DFT results

* ordered GaAs₀.₅Sb₀.₅ (space group R3m, rhombohedral): PBEsol cell volume per atom 26 Å³ per atom
* ZrGeSi (space group Fdd2, orthorhombic), (010) surface, 11.4 Å thick: PBE surface energy γ 1.6 J m-2
* HfAl intermetallic (space group P-6m2, hexagonal), (11-20) surface, 6.1 Å thick: PET-OMat-S (machine-learned potential) surface energy γ 1.3 J m-2
* wurtzite GaP (space group P6₃mc, hexagonal), (11-20) surface, 3.8 Å thick: PBEsol electron affinity χ 3.9 eV; vs measured: GaP (F-43m): electron affinity = 3.8 eV
* Fe₃CoPdNi intermetallic (space group Amm2, orthorhombic): EAM (force field) (remark: without LO-TO splitting) highest optical phonon frequency at Γ 269 cm⁻¹
* chromium nitride CrN (space group P-6m2, hexagonal), (11-20) surface, 4.0 Å thick: PBEsol (remark: doubtful) mean nearest-neighbour distance 1.904 Å, vertical distance between the film's topmost and bottommost nuclei 2.542 Å, minimum nearest-neighbour distance 1.871 Å
* Al₃Co intermetallic (space group Pm-3m, cubic): PET-OMat-S (machine-learned potential) modulus of rigidity (Hill average) 61.93 GPa, Hill-averaged Young's modulus 160.8 GPa, max. Γ phonon freq. (computed cell) 398.9 cm⁻¹, mixing enthalpy (reference states: Al and Co, both in space group Fm-3m) -226.5 meV/atom, ν (Hill average) 0.298, longitudinal sound velocity vl (polycrystalline) 7.093 km s⁻¹
* ordered Hf₀.₂₅Zr₀.₇₅O₂ (space group P-42m, tetragonal): vdW-DF calculated bandgap 4.1 eV
* Cu (space group Fm-3m, cubic), substitutional silver, 1-in-27 replacement: r2SCAN substitution energy E_sub 0.5 eV
* quartz (SiO₂) (space group P3₂21, trigonal): PET-OMat-S (machine-learned potential) cell volume per atom 13 Å³ per atom; vs measured: volume = 12.56 Å³/atom (diffraction)
* SnPb₂Si₃Ge₆ (space group Cm, monoclinic): PBEsol mean interatomic distance between tin and its 4 nearest neighbouring atoms 2.637 Å, mean interatomic distance between lead and its 4 nearest neighbouring atoms 2.663 Å
* MoFeGa2Ge2 (space group P-4m2): LDA DOS near EF (about ±0.4 eV) 0.714 states/eV per atom, spin polarization around the Fermi energy -25.64 %, highest spin moment of any atom 1.541 μ_B
* Ca₄Ag₂PbBi intermetallic (space group R-3m, rhombohedral): PBE (remark: doubtful) DOS near EF (about ±0.4 eV) 0.316 states/eV per atom
* CaF2-type CoSi₂, indium at the silicon position, 1-in-16 replacement: PBEsol cell length a 5.371 Å, doped-site bond distance d_avg, averaged over the 4 nearest neighbours 2.440 Å, atomic volume change ΔΩ/Ω0 3.384 %
* rock-salt SrO: PBE cell length a 5.204 Å, calculated density 4.884 g/cc, mean nearest-neighbour distance 2.602 Å, minimum nearest-neighbour distance 2.602 Å; vs measured: a = 4.931 Å (diffraction), density = 4.9 g/cm³
* Zn₇Hg₂S₃Te₆ (space group Cm, monoclinic): PBE formation energy from the elements -0.4 eV/atom